Computed values

HfNb3N4 (Pmm2) by HSE06 => computed electronic band gap 0.0 eV
Cu2InGaTe4 (I-42m) by r²SCANh => computed electronic band gap 0.8 eV [experiment: Cu2InGaTe4 (alloy, I-42d): band gap 1.27 eV (film, optical absorption)]
HfNb2Mn3 (P4/mmm) by r²SCAN => computed electronic band gap 0.0 eV
InGa2Al3P6 (P-4m2), pressure: 1 GPa by sX-LDA => computed electronic band gap 1.8 eV
Au10ZnAg (C2/m) by HSE06 => computed electronic band gap 0.0 eV
Zr2VFe3 (R-3m) by GGA-PBEsol => computed electronic band gap 0.0 eV
VGaRu2 (P4/mmm) by r²SCAN+SOC => computed electronic band gap 0.0 eV
Sc3InGa2N6 (P3m1) by evGW0@PBEsol => computed electronic band gap 1.6 eV
Rb2K3AuO2Te (Pmm2) by HSE06 => computed electronic band gap 2.4 eV
Sc3CuO6 (P-1), +3% biaxial strain in the (010) plane, other dimensions held by r²SCAN+D3(BJ)-ATM => computed electronic band gap 0.9 eV
MgZn4SeTe4 (Imm2) by GGA-PBEsol => computed electronic band gap 1.3 eV
BaAu2PbTe4 (I222) by LDA (remark: doubtful: it relaxed to a cell whose proportions differ from the given one's by over 8%) => computed electronic band gap 0.0 eV
TiNbAu (P4/nmm) by GGA-PBEsol => computed electronic band gap 0.0 eV
LaAuZn2Ga (F222) by HSE06 => computed electronic band gap 0.0 eV
ScHfMo4 (F-43m), pressure: 2.5 GPa by HSE06 => computed electronic band gap 0.0 eV
CaCuSi2 (P6_3/mmc) by HSE06 => computed electronic band gap 0.0 eV
Ba2BiTaO6 (C2/m), +2% equibiaxial strain in (100) by DD-RSH-CAM => computed electronic band gap 4.2 eV [experiment: Ba2BiTaO6 (R-3): band gap 3.2 eV (film, 40 nm, optical absorption)]
TlF (P4/nmm), pressure: 1.5 GPa by HSE06 => computed electronic band gap 3.4 eV
Si6CSn3Ge2 (C2) by HISS+SOC (remark: doubtful) => computed electronic band gap 0.4 eV
V3Ta2NbC6 (P4mm) by HSE12 => computed electronic band gap 0.0 eV
NiAlF6 (C2/m) by r²SCAN+rVV10 (remark: doubtful: two programs disagree under rVV10) => computed electronic band gap 0.9 eV
HfRuTiSi2 (I-4m2), on the lattice of HfRuNiSi2 by r²SCAN => computed electronic band gap 0.0 eV
AgBi3O6 (P2/m) by LDA => computed electronic band gap 0.6 eV
Fe2As2O7 (C2/m) by HSE06 (remark: doubtful: it relaxed to a cell whose proportions differ from the given one's by over 8%) => computed electronic band gap 2.1 eV
CaHOAt (C2/m) by r²SCAN => computed electronic band gap 3.2 eV
La2YGe (P4/mmm) by SCAN+rVV10 => computed electronic band gap 0.0 eV
Ag2GeSeTe2 (Cmc21) by HSE06 => computed electronic band gap 0.6 eV
W2Mo2Si7Ge (I4mm), pressure: 3 GPa by HISS+SOC => computed electronic band gap 0.0 eV
ZrTa2MoB4 (Pmm2) by rev-vdW-DF2 => computed electronic band gap 0.0 eV
In4AlP4As (Imm2), +3% equibiaxial strain in (010) by HSE06 => computed electronic band gap 1.1 eV
AsNS2F6 (C2/m), pressure: 1 GPa by LDA => computed electronic band gap 2.3 eV
BeLiAgGeS4 (I-4) by r²SCAN => computed electronic band gap 1.6 eV